DFT results

β-oxygen (O) was studied in HSE06+D3(BJ), where its average volume per atom equals 19.5 Å³/atom.
Within PBEsol+DMFT, CoMoO6Te (space group P21212) (remark: not the ground state) is found to have a calculated band-gap energy of 2.30 eV.
Within MACE-MPA-0 (machine-learned potential), RbSrSb (space group P63/mmc) is found to have an average volume per atom of 36.9 Å³/atom.
Within TM, Al5Ir6Si (space group Cmmm) (constrained to the Co6Al5Si lattice) is found to have an average DOS within approximately ±0.4 eV of the Fermi level of 0.483 states/eV per atom.
Al2FeIr2MnNb2 (space group P-4m2) ((001) plane strained biaxially by +1.5%, remaining dimensions unchanged) was studied in PBEsol+SOC, where its average DOS within approximately ±0.2 eV of the Fermi level equals 0.280 states/eV per atom, its maximum atom-resolved spin moment equals 1.276 μ_B and its maximum absolute local orbital moment equals 0.015 μ_B.
As2In4NP (space group P3m1) (at a pressure of 2 GPa) was studied in GFN1-xTB (tight binding), where its average volume per atom equals 23.8 Å³/atom.
CoSc5 (space group C2/m) (+1% isotropic strain within the (001) plane) was studied in PET-OMat-S (machine-learned potential), where its E_strained − E_unstrained equals 1.530 meV per atom and its mean biaxial stress (tension positive) equals 1.116 GPa.
Within r2SCAN+D3(BJ), C4H4S2 (space group P21) is found to have an average volume per atom of 13.9 Å³/atom.
Ba3O4Pd (space group R-3c) was studied in DFT (r2SCAN), where its average volume per atom equals 19.0 Å³/atom.
Within PET-OMAD-S (machine-learned potential), NbW (space group Cmmm) is found to have an energy relative to the Fd-3m ordering of 19.48 meV per atom.
Within DFT (PBEsol), Bi2Te3 (bismuth telluride) (space group Imm2) is found to have a bulk modulus B0 of 27 GPa. Experimentally, Bi2Te3 (R-3m) has a bulk modulus of 28.1 GPa (powder, equation-of-state fit below 3.2 GPa).
Within r2SCAN+rVV10, SnW3 (space group Pm-3n) is found to have a formation energy per atom of 0.36 eV atom⁻¹.
Within DFT (PBEsol), AlCo2Sc2 (space group Immm) is found to have a bulk modulus B0 of 125 GPa.
AgAlF6 (space group R-3) was studied in MVS (remark: doubtful: a missing or small moment may come from starting with too little spin, or none), where its average DOS within approximately ±0.2 eV of the Fermi level equals 1.324 states/eV per atom.
O6ScY3 (space group R-3) was studied in TPSSh, where its calculated minimum direct band gap equals 5.664 eV.
Within hybrid DFT (HSE06), UAs (uranium arsenide) (space group Fm-3m) is found to have an average DOS within approximately ±0.2 eV of the Fermi level of 0.437 states/eV per atom, a spin polarisation near the Fermi level of 68.70 % and a maximum atom-resolved spin moment of 2.610 μ_B. Measurements on it find an ordered moment of 2.25 μB (for U).
As4Si3 (space group P-43m) was studied in WC, where its ν_VRH equals 0.239, its longitudinal sound velocity vl (polycrystalline) equals 5.387 km/s, its transverse elastic wave velocity in the polycrystal equals 3.154 km/s and its θD^el equals 373.4 K.
Within DFT (PBEsol), CoMgMn2 (space group F-43m) (remark: not the ground state) is found to have a bulk modulus B0 of 128 GPa.
P4SbSc5 (space group R-3m) was studied in hybrid DFT (HSE06), where its calculated band-gap energy equals 0.00 eV.
Within MS2, half-Heusler GePtTi (space group F-43m) is found to have a hole effective mass (harmonic mean over directions) of 0.645 mₑ.
Hf2O8TiZr (space group C2/m) was studied in hybrid DFT (HSE06), where its calculated minimum direct band gap equals 4.126 eV and its hole effective mass (harmonic mean over directions) equals 2.037 mₑ.
Within rev-vdW-DF2, BiPW (space group I4/mmm) is found to have an average volume per atom of 20.4 Å³/atom.
Ag5PdAl9 (space group R3) (+2.4% biaxial strain in the (10-10) plane) was studied in DFT (PBEsol), where its calculated band-gap energy equals 0.00 eV.
Within DFT (LDA), FeNiPdPt (space group I-4m2) is found to have an average DOS within approximately ±0.2 eV of the Fermi level of 1.007 states/eV per atom, a mean Fermi velocity ⟨vF⟩ of 2.765 10⁵ m/s, a spin polarisation near the Fermi level of -45.09 % and a maximum atom-resolved spin moment of 3.015 μ_B.
Within DFT (LDA), Cl6MgMn2 (space group C2/m) (remark: not the ground state) is found to have a calculated band-gap energy of 1.44 eV.
LiAlSe2 (lithium aluminum selenide) (space group Aem2) was studied in DFT (LDA), where its conduction-band effective mass equals 0.30 mₑ.
BaMnO6W (space group P312) was studied in LAK, where its calculated band-gap energy equals 2.39 eV.
C7H5P (space group Pc) (uniaxial strain ∥ [010]: +0.5%) was studied in DFT (LDA) (remark: doubtful: the cell may not be fully relaxed), where its calculated minimum direct band gap equals 3.253 eV.
CH4Sb2Te (space group P21212) (at a pressure of 0.5 GPa) was studied in rVV10, where its average volume per atom equals 23.7 Å³/atom.
Within LAK, O6RuSr2Ti (space group Fm-3m) is found to have an average DOS within approximately ±0.2 eV of the Fermi level of 0.237 states/eV per atom, a spin polarisation near the Fermi level of -100 % and a maximum atom-resolved spin moment of 1.490 μ_B.
CrNi2O6Ta (space group R3) was studied in DFT (r2SCAN), where its average volume per atom equals 10.2 Å³/atom.
MnF2 (manganese(II) fluoride) (space group P4/nbm) was studied in optB88-vdW, where its maximum atom-resolved spin moment equals 4.583 μ_B. In experiments on MnF2 (rutile, P42/mnm), the ordered moment is 5 μB (for Mn).